Task: estimate the DFT-r2SCAN result for Ba3ZnV2O9 (P-3m1).
Answer: total magnetic moment per atom 0.00 μB/atom

Q: What does DFT (LDA) give for WGeSi (Cm) (+2% uniaxial strain along [010])?
A: The first-shell W bond distance (max.) is 2.716 Å and the ⟨ε_⊥⟩ is -0.289 %.

Q: What does WC give for cubic tungsten trioxide (-0.8% uniaxial strain along [001])?
A: The average volume per atom is 13.7 Å^3/atom.
In experiments on unstrained WO3 (P21/c), the volume is 13.22 Å³/atom (diffraction).

Task: estimate the DFT-r2SCAN result for a 2D slab of ZrPtS2Se2 (+4.5% uniaxial strain along a shortest lattice vector, other dimensions held) (remark: doubtful).
Answer: electron affinity χ 5.34 eV

Task: estimate the EAM (force field) result for Fe5Pd4Pt (P4/mmm).
Answer: average volume per atom 13.2 Å^3/atom

Q: What does DFT-PBE give for TaNb3N4 (Pmm2)?
A: The Debye temperature derived from elastic moduli is 729.0 K.

Q: What does r²SCAN+rVV10 give for Mn2IrCu (C2/m) (on the lattice of Mn2IrPd)?
A: The total magnetic moment per atom is 0.00 μB/atom.

Q: What does MACE-MPA-0 (machine-learned potential) give for FePtNi6 (Fm-3m)?
A: The average volume per atom is 11.8 Å^3/atom.

Q: What does DFT-PBE give for rhombohedral KNbO3 (R3m) (-2.4% uniaxial strain along [11-20]) (remark: without LO-TO splitting)?
A: The maximum zone-center phonon frequency (no LO-TO splitting) is 636 cm⁻¹.
Experiment gives unstrained KNbO3 (R3m) a highest zone-centre phonon of 600 cm⁻¹ (A1(TO) frequency).

Q: What does DFT-PBEsol give for CoNiCuAl3 (Pm)?
A: The average volume per atom is 12.0 Å^3/atom.

Q: What does vdW-DF-cx give for In4Al2N3P3 (Cm) (+4.5% shear strain between [010] and [100])?
A: The density of states N(E) averaged over approximately E_F ± 0.4 eV is 0.107 states/eV per atom.

Task: estimate the DFT-PBE result for As (Pm-3m).
Answer: density 6.081 g/cm³, average nearest-neighbour interatomic distance 2.735 Å, unit-cell edge length a 2.735 Å and ⟨d⟩ from the As site to its 6 NNs 2.735 Å
Experimentally, As (gray arsenic (α), R-3m) has a density of 5.73 g/cm³.